Computed values

PbTaSe₂ (space group P6̄m2, hexagonal) / r²SCAN+rVV10 / cell volume per atom 24.1 Å3/atom; vs experiment: volume 23.96 Å³/atom (diffraction)
Li₂IrTlH₆ (space group P3̄1m, trigonal) / r²SCAN+rVV10 / crystallographic density Dx 5.22 g/cm3 / cohesion energy 3.00 eV per atom
Dy₂OSe₂ (space group Pnma, orthorhombic) / r2SCAN meta-GGA / crystallographic density Dx 7.59 g/cm3 / signed distance to the hull of all other phases (positive above) 13 meV atom⁻¹
Ca₃PdAu₂Zn₃ (space group P6̄2m, hexagonal) / PET-OMAD, quasi-harmonic to first order (on a structure that the potential relaxed and DFT didn't) / αL (directional avg., 300 K, ML potential) 18.8 10⁻⁶/K / Grüneisen parameter γ at 300 K (MLIP) 1.76 / a-axis CTE at 300 K (MLIP) 33.0 10⁻⁶/K / linear thermal expansion coefficient along the b axis at 300 K from a machine-learned potential 33.0 10⁻⁶/K / αc (300 K, MLIP) -9.4 10⁻⁶/K
GdCoO₃ (space group R3̄c, rhombohedral) / a learned potential, quasi-harmonic to first order, on a structure that the potential relaxed and DFT didn't / αL (directional avg., 300 K, ML potential) 10.1 10⁻⁶/K / Grüneisen parameter γ at 300 K (MLIP) 2.10 / thermal pressure coefficient at 300 K from a machine-learning potential 6.46 MPa/K / a-axis CTE at 300 K (MLIP) 0.0 10⁻⁶/K / linear thermal expansion coefficient along the b axis at 300 K from a machine-learned potential 0.0 10⁻⁶/K / αc (300 K, MLIP) 30.4 10⁻⁶/K
rock-salt CdTe (space group Fm3̄m, cubic) / r2SCAN meta-GGA / crystallographic density Dx 7.08 g/cm3 / signed distance to the hull of all other phases (positive above) 168 meV atom⁻¹ / cohesion energy 2.07 eV per atom / N(EF) 0.42 per eV per atom; vs experiment: CdTe (F-43m): density 5.86 g/cm³ (300 K), cohesive energy 2.2 eV per atom
Sn₂BrCl₃ (space group P2₁/m, monoclinic) / r²SCAN+rVV10 / magnetization M 0.00 μ_B/atom
Cu₂SiSe₃ (space group Cc, monoclinic) / r2SCAN meta-GGA (remark: without LO-TO splitting) / highest optical phonon frequency at Γ 429 1/cm